[hybrid DFT (HSE06)] monoclinic LaBrClI (Pm, no. 6), shear strain of +3.38% between the [100] and [010] directions: theoretical energy band gap = 3.91 eV
[hybrid DFT (HSE06)] monoclinic KAlO₂ (C2, no. 5): theoretical energy band gap = 5.03 eV
[HSE03] cubic HfRuIrTl (F-43m, no. 216): theoretical energy band gap = 0.00 eV
[hybrid DFT (HSE06)] tetragonal ordered In₀.₆Al₀.₄P (I-4m2, no. 119), (001)-plane biaxial strain: +2%: theoretical energy band gap = 1.99 eV [observed: In0.6Al0.4P (alloy, P63mc): band gap = 2.23 eV (nanostructure, 300 K, photoluminescence)]
[hybrid DFT (HSE06)] cubic ordered Ca₃In₀.₅Ga₀.₅O (Fm-3m, no. 225), at a pressure of 1 GPa: theoretical energy band gap = 0.00 eV
[HSE06+D3(BJ)] rhombohedral Sb₂S₂Se (R-3m, no. 166), at a pressure of 4.5 GPa: theoretical energy band gap = 0.28 eV [observed: Sb2S2Se (alloy, Pnma): band gap = 1.42 eV (film, optical transmission)]
[hybrid DFT (HSE06)] FeGa2S4 (P-42m), on the lattice of FeGa2Se4: theoretical energy band gap = 2.11 eV
[HISS] Ti2W (I4/mmm), +1.5% biaxial strain in the (001) plane: theoretical energy band gap = 0.00 eV
[DFT-LDA] SnTe2 (I4/mmm): theoretical energy band gap = 0.00 eV
[r²SCAN+rVV10] orthorhombic SiS2 (Ibam): theoretical energy band gap = 3.09 eV
[hybrid DFT (HSE06)] orthorhombic Li₃VSe₂Te₂ (Cmm2, no. 35): theoretical energy band gap = 1.99 eV
[r²SCAN+rVV10] rhombohedral Zr₂InC (R-3m, no. 166): theoretical energy band gap = 0.00 eV
[rVV10] TiPtSSe3 (Pm), +1.5% biaxial strain in the (100) plane: theoretical energy band gap = 0.00 eV
[PBEsol+DMFT] TiAl3 (Fmmm): theoretical energy band gap = 0.00 eV [observed: TiAl3 (phase not stated): band gap = 0 eV (metallic, no gap)]
[PBE0] orthorhombic ordered Cs₀.₅Li₀.₅AgBr₂ (I222, no. 23): theoretical energy band gap = 4.09 eV
[DFT (r2SCAN)] tetragonal SrRhGe₃ (I4mm, no. 107), at a pressure of 5 GPa: theoretical energy band gap = 0.00 eV
[hybrid DFT (HSE06)] tetragonal Fe₄Al₃ (I4/mmm, no. 139): theoretical energy band gap = 0.00 eV
[DFT-LDA] cubic LiTiRhPb (F-43m, no. 216): theoretical energy band gap = 0.99 eV
[hybrid DFT (HSE06)] tetragonal ordered In₀.₅Al₀.₅P (P-4m2, no. 115), at a pressure of 1 GPa: theoretical energy band gap = 2.12 eV [observed: In0.5Al0.5P (alloy, F-43m): smallest direct gap = 2.69 eV (film, 5 K)]
[DFT (r2SCAN)] Al4N3P (P-43m), at 4 GPa (remark: doubtful: the gap is so narrow that the bands may be crossed or inverted): theoretical energy band gap = 0.07 eV
[HISS] NaLi3Be2TeS3 (Cm): theoretical energy band gap = 4.38 eV
[hybrid DFT (HSE06)] trigonal BeZn₂Te₃ (P3m1, no. 156), at a pressure of 1 GPa: theoretical energy band gap = 2.73 eV
[SG4] trigonal BS (P-3m1, no. 164): theoretical energy band gap = 2.05 eV [observed: BS (rhombohedral layered r-BS, R-3m): band gap = 3.1 eV (powder, 300 K, UV-visible absorption spectroscopy)]
[hybrid DFT (HSE06)] orthorhombic BaCa₂S₃ (Immm, no. 71): theoretical energy band gap = 2.89 eV
[WC] tetragonal ordered MgSe₀.₅S₀.₅ (P-4m2, no. 115), SL with (m, n) = (4, 4): theoretical energy band gap = 2.68 eV
[PBE0] tetragonal Al₂SiS (I-42d, no. 122), +2% [100] uniaxial strain: theoretical energy band gap = 2.40 eV
[hybrid DFT (HSE06)] orthorhombic NbP₂ (Immm, no. 71): theoretical energy band gap = 0.00 eV
[DFT (PBEsol)] D022 TaPd₃ (I4/mmm, no. 139), (001)-plane biaxial strain: +3%: theoretical energy band gap = 0.00 eV
[DFT (PBEsol)] tetragonal Cs₂PoBrCl₅ (I4mm, no. 107), (100) biaxial strain, ε∥ = +3%, ε⊥ = 0: theoretical energy band gap = 3.12 eV
[WC] Ba2TeSe2S (P1) (remark: doubtful: the k-mesh, or the interpolation on it, may be too coarse): theoretical energy band gap = 0.22 eV
[DFT (PBEsol)] tetragonal Ge₂W (I4/mmm, no. 139): theoretical energy band gap = 0.00 eV
[RS-DDH] hexagonal PbZnSSe (P6₃mc, no. 186), at a pressure of 1 GPa: theoretical energy band gap = 1.16 eV